According to rev-vdW-DF2, MnS2 (Fd-3m) has an E_form of -0.69 eV per atom. Measurements on MnS2 (hauerite, Pa-3) find a formation enthalpy of -223.8 kJ/mol (298 K).
At the PBE level, BiFeSb (P2_1/c) shows an E_form of 0.12 eV per atom.
According to r2SCAN, TiRuSnLaO6 (F-43m) has an E_form of -2.39 eV per atom.
At the PBE+U level, Cr2BaP4O14 (P-1) shows an E_form of -2.81 eV per atom.
According to PW91, Hf2LaKO6 (Amm2) (input structure: Amm2 (No. 38)) (remark: doubtful: it includes the strain energy of another functional's geometry) has an E_form of -3.29 eV per atom.
At the PBEsol level, NbWSiGe (Pmm2) shows an E_form of -0.17 eV per atom.
According to vdW-DF-cx, PtIrTa5Nb (Pmm2) has an E_form of -0.45 eV per atom.
At the PBE+U level, V4Sr8O17 (Imm2) shows an E_form of -2.98 eV per atom.
According to rVV10, Al2LuScS6 (P2_1/c) (remark: doubtful: it includes the strain energy of another functional's geometry) has an E_form of -1.51 eV per atom.
At the LDA level, GaScN2 (P3m1) shows an E_form of -1.28 eV per atom.
At the LAK level, Mn2AlBi (Pmn21) (remark: doubtful: it includes the strain energy of another functional's geometry) shows an E_form of 0.26 eV per atom.
At the PBEsol level, SnSi2Ge3 (Cc) shows an E_form of 0.04 eV per atom.
At the PET-OMat-S (machine-learned potential) level, AlGa3In2N6 (P3m1) shows an E_form of -0.07 eV per atom.
At the vdW-DF-cx level, Al3B5As8 (Pm) (remark: doubtful: it includes the strain energy of another functional's geometry) shows an E_form of 0.17 eV per atom.
According to SevenNet-l3i5 (machine-learned potential), Mg2SnSiO6 (Cm) has an E_form of -2.28 eV per atom.
At the PBE level, Al8Cu2PtRu (C222) (remark: doubtful: it includes the strain energy of another functional's geometry) shows an E_form of -0.36 eV per atom.
According to PBE, WSbO5 (Pnma) (remark: doubtful: it includes the strain energy of another functional's geometry) has an E_form of -1.53 eV per atom.
According to r2SCAN, ScMn6Sn6 (P6/mmm) (remark: doubtful: it includes the strain energy of another functional's geometry) has an E_form of -0.15 eV per atom.
According to PET-OMat-S (machine-learned potential), AgTe (F-43m) has an E_form of 0.04 eV per atom.
According to revPBE, WMoO5 (I4mm) (remark: doubtful: it includes the strain energy of another functional's geometry) has an E_form of -1.87 eV per atom.
At the PBEsol level, ordered HfVSi1.5Ge0.5 (Pm) shows an E_form of -0.52 eV per atom.
At the r2SCAN level, HGaO2 (Pnnm) shows an E_form of -1.72 eV per atom. As measured, HGaO2 (Pnma) has a formation enthalpy of -705.1 kJ/mol (powder, from solubility measurements and heat-capacity entropy).
According to PBE+U, V3NaK2O9 (Pm) has an E_form of -2.35 eV per atom.
At the rev-vdW-DF2 level, ordered PbS0.5Se0.5 (Amm2) shows an E_form of -0.57 eV per atom.